DFT results

Task: estimate the PBEsol result for InHCl (Immm).
Answer: lowest optical phonon at the zone centre (negative if imaginary) -150.8 cm⁻¹, mean electronic relative permittivity 3.547 and long-wavelength refractive index (mean over directions) 1.883

Task: estimate the HSE06 result for YIn (Cmcm) (remark: doubtful: it relaxed to a cell whose proportions differ from the given one's by over 8%).
Answer: lowest optical phonon at the zone centre (negative if imaginary) 59.38 cm⁻¹

Q: What does AM05 give for MgPb2S3 (P3m1)?
A: The volume is 30.0 Å³/atom.

Task: estimate the MACE-MPA-0 (machine-learned potential) result for LiInTe2 (lithium indium telluride) (P-3m1) (at a pressure of 2 GPa) (remark: without LO-TO splitting).
Answer: top optical phonon 230 cm-1

Q: What does MACE-MPA-0 (machine-learned potential) give for YAl2 (yttrium dialuminide) (P6/mmm)?
A: The energy of formation is -0.51 eV/atom.
In the lab, YAl2 (Fd-3m) shows a formation enthalpy of -151 kJ/mol, or -0.523 eV/atom (298 K).

Task: estimate the PBEsol result for chalcopyrite silver gallium selenide (I-42d).
Answer: lowest optical phonon at the zone centre (negative if imaginary) 24.66 cm⁻¹

Task: estimate the PBEsol+DMFT result for Au2NiGa (P4/mmm).
Answer: calculated band gap 0.00 eV

Q: What does HSE03 give for SrPt2ZnAl (I-4m2)?
A: The calculated band gap is 0.00 eV.

Task: estimate the HSE06 result for Mg3Y2La (P4/mmm).
Answer: density of states within about 0.2 eV of the Fermi level 1.035 states/eV per atom, shear modulus (Hill average) 19.29 GPa, Young's modulus (Hill average) 49.62 GPa, elastic constant C11 47.56 GPa, elastic constant C12 33.02 GPa and elastic constant C13 34.28 GPa

Q: What does r²SCAN give for Ti3PtN (Pm-3m) (lattice fixed to that of Cr3PtN)?
A: The density of states within about 0.2 eV of the Fermi level is 0.537 states/eV per atom.

Q: What does PBEsol give for AuIn2 (P4/mmm) (lattice fixed to that of PdIn2)?
A: The resistivity from phonons at 300 K (in the basal plane) is 10.11 μΩ cm, the resistivity from phonons at 300 K (along c) is 12.60 μΩ cm, the electron-phonon coupling constant λ is 0.392 and the electrons' mean free path at 300 K is 12.82 nm.
In experiments on unstrained AuIn2 (Fm-3m), the resistivity is 6.3 μΩ cm (273 K) and the resistivity is 8 μΩ cm (295 K, quoted from Jan et al.).

Q: What does PBEsol give for RhAg4 (I4/m) (-2.4% strain applied along the [001] axis)?
A: The density of states within about 0.2 eV of the Fermi level is 0.481 states/eV per atom, the energy relative to the unstrained cell is 2.029 meV/atom and the uniaxial stress, positive in tension is -1.585 GPa.